tetragonal TaN (tantalum(III) nitride) (#109) was studied in r²SCAN, where its calculated band-gap energy equals 0.75 eV. Measurements on TaN (ε, hexagonal, P-62m) find a band gap of 0 eV (a metal, no gap).

Within r²SCAN, Tc5ZnGa3Si6 (C2) is found to have an ε∞ of 21.68, a lowest Γ-point optical vibrational wavenumber of 96 1/cm and a highest optical phonon frequency for q → 0 including the nonanalytic term of 475 1/cm.

Within r²SCAN, α-vanadium hemicarbide is found to have a magnetic moment per atom of 0.00 μB per atom.

Within Boltzmann equation in PET-MAD, on a structure that the potential relaxed and DFT didn't, RbKBe2Sb2 (P-6m2) (temperature: 300, grain: 50) is found to have a MLIP-BTE fraction of phonon thermal conductivity arising from intermode tunneling at 300 K of 0.0 %, a fraction of the scattering of heat-carrying phonons arising from four-phonon (4ph) processes at 300 K in a Boltzmann transport calculation with a machine learning interatomic potential (MLIP) of 33 %, a thermal-conductivity-weighted median phonon mean free path at 300 K from the BTE with a machine-learning interatomic potential of 25.5 nm and a direction-averaged κL for 50 nm grains at 300 K from the phonon BTE with an MLIP of 3.5 W/mK.

hexagonal Li2O2 (dilithium peroxide) (#187) was studied in HSE06, where its calculated Eg^dir equals 4.73 eV and its theoretical density equals 2.32 g/cc. As measured, Li2O2 (P63/mmc) has an optical gap of 3.0 eV (powder, 295 K, UV/Vis diffuse reflectance) and a density of 2.297 g/cm³.

rhombohedral RbF3 (#166) was studied in r²SCAN+rVV10, where its lowest Γ-point optical vibrational wavenumber equals 126 1/cm and its highest optical phonon frequency for q → 0 including the nonanalytic term equals 634 1/cm.

tetragonal BaCuSeF (#129) was studied in HSE06, where its calculated Eg^dir equals 2.61 eV, its theoretical density equals 6.00 g/cc and its energy above the lowest-energy combination of other phases equals -22 meV/atom. In experiments on it, the band gap is 3.0 eV (optical measurement).

Within r²SCAN+rVV10, hexagonal LiGeBO4 (#173) is found to have a mean atomic volume of 13.3 Å^3/atom. Experiment gives LiGeBO4 (Fmm2) a volume of 9.97 Å³/atom (diffraction).